r²SCAN predicts that BeAs2O6 in No. 5 has an ε∞ of 3.00, a wavenumber of the softest optical phonon of 119 cm^-1, a highest zone-centre vibrational frequency including the LO shift of 1053 cm^-1 and a reciprocal effective permittivity for polarons (1/ε∞ − 1/ε0) of 0.173.

r2SCAN with independent particles and optB86b-vdW's gap gives orthorhombic tin monosulfide in No. 62 an ion-clamped dielectric constant within the independent-particle approximation (IPA) of 15.00 and a difference in optical absorption threshold between polarizations of 0.30 eV. Measurements on SnS (Pnma) find an electronic permittivity of 19 (single crystal, along b, 300 K, oscillator fit to polarised far-infrared reflectivity).

r2SCAN+rVV10 gives sodium tetrachloroiodate in No. 140 (remark: without LO-TO splitting) a maximum zone-center phonon frequency (no LO-TO splitting) of 281 cm^-1.

GGA-PBEsol gives Y2ZnH2 in I4/mmm a ρ(300 K) for 8 nm × 8 nm wire of 28.7 μΩ·cm.

r²SCAN predicts that InBi in P4/nmm has a ρ_calc of 8.52 g/cc, a formation energy with respect to competing phases of 57 meV atom⁻¹ and a density of states at the Fermi level of 0.25 per eV per atom.

r²SCAN gives LaBN2 in No. 174 a ρ_calc of 4.80 g/cc, a formation energy with respect to competing phases of 274 meV atom⁻¹ and an E_coh of 6.21 eV atom⁻¹.

r²SCAN predicts that Sr2BiScO6 in R-3 (remark: without LO-TO splitting) has a maximum zone-center phonon frequency (no LO-TO splitting) of 714 cm^-1.

at 0 K, r2SCAN gives Cs2(NO3)Cl in Cm a largest component of the clamped Pockels tensor of 4.45 pm/V, a clamped n³r along the optimal direction of 18.2 pm/V and a maximum ratio of clamped n³r to the dielectric constant in the field direction of 2.65 pm/V.

HSE predicts that Sn2CdSrO6 in No. 146 has an atomic volume of 14 A^3/atom.

r²SCAN predicts that TaTi6Ho9O28 in No. 166 (remark: without LO-TO splitting) has a maximum zone-center phonon frequency (no LO-TO splitting) of 836 cm^-1.

HSE predicts that CuBaAs in No. 194 has a theoretical smallest direct band-gap energy Eg,dir of 0.87 eV, a ρ_calc of 6.02 g/cc and a formation energy with respect to competing phases of -86 meV atom⁻¹.

PBEsol, with the gap widened to HSE06's predicts that Cs2KSb in F-43m (carriers: electrons) has an ion-clamped dielectric constant (Eg increased to the HSE06 value) of 6.4 and an ε_static (Eg widened to the HSE06 value) of 17.8.

r²SCAN gives Mn3UB2 in No. 191 a heat of formation of -0.3 eV atom⁻¹.

GGA-PBE gives Re2VNb in No. 225 a net magnetic moment μ of 0.0 μB per atom.

HSE predicts that In2NO2Cl5 in No. 38 has a theoretical VBM–CBM gap of 3.9 eV.

r²SCAN gives neodymium tantalate in No. 15 an atomic volume of 13 A^3/atom. In the lab, it shows a volume of 13.06 Å³/atom (diffraction).

r2SCAN+rVV10 gives NaLiTe2 in Pmma a current spin polarization (I_maj − I_min)/(I_maj + I_min) of 0.0 %, a root-mean-square Fermi speed ⟨v_F²⟩^(1/2) of 8.93 10⁵ m/s, a lowest plasma frequency ωp along any direction of 1.46 eV, an electron mean free path–resistivity product λρ_0 of 20.8 10⁻¹⁶ Ω m², a (ρλ)_min (best transport axis) of 8.4 10⁻¹⁶ Ω m² and a ρ0λ along the worst transport axis of 92.6 10⁻¹⁶ Ω m².

r²SCAN predicts that NaNi2S3 in P-3m1 has an atomic volume of 18 A^3/atom.

Boltzmann equation in PET-MAD (on a structure that the potential relaxed and DFT didn't) predicts that PtMgTeO6 in No. 149 (temperature: 300, grain: 20) has a direction-averaged lattice thermal conductivity at 300 K from the phonon BTE with a machine-learning interatomic potential of 14.50 W/m-K, a largest eigenvalue of the κl tensor at 300 K (MLIP + BTE) of 19.10 W/m-K, a smallest eigenvalue of κ_lat (ML potential, phonon BTE, T = 300 K) of 5.40 W/m-K, a ratio of largest to smallest principal lattice thermal conductivity at 300 K from the phonon Boltzmann equation with a machine-learnt potential of 3.52, an average isotopically pure lattice thermal conductivity at 300 K (BTE, machine-learning potential) of 14.80 W/m-K and an average phonon broadening relative to mode frequency at 300 K from the BTE with a machine-learning force field of 1.1 %.

r²SCAN gives Al2TiMgLi4 in No. 166 a highest magnetic moment on any atom of 1.20 Bohr magnetons, a saturation magnetization of 0.00 T, a magnitude of the spin polarization at the Fermi level of 0.0 % and an energy advantage of parallel spin alignment over the best alternative arrangement of -14 meV per magnetic atom.

r2SCAN+D4 predicts that Ti2O6Te in No. 4 has an atomic volume of 12 A^3/atom.

G0W0 from r2SCAN gives Sc2ZnS4 thiospinel (start: r²SCAN) a G0W0-corrected r2SCAN minimum direct band gap of 2.08 eV and a ΔEg (direct minus fundamental, G0W0 from r²SCAN) of 0.00 eV. In the lab, Sc2ZnS4 (Fd-3m) shows a band gap of 2.1 eV (powder, 300 K, optical).

HSE06+D3 predicts that GaCaF5 in No. 15 has a theoretical VBM–CBM gap of 8.5 eV.

r2SCAN+rVV10 predicts that ZnS2 in Pa-3 has a ρ_calc of 4.14 g/cc, a formation energy with respect to competing phases of 112 meV atom⁻¹ and an E_coh of 3.15 eV atom⁻¹.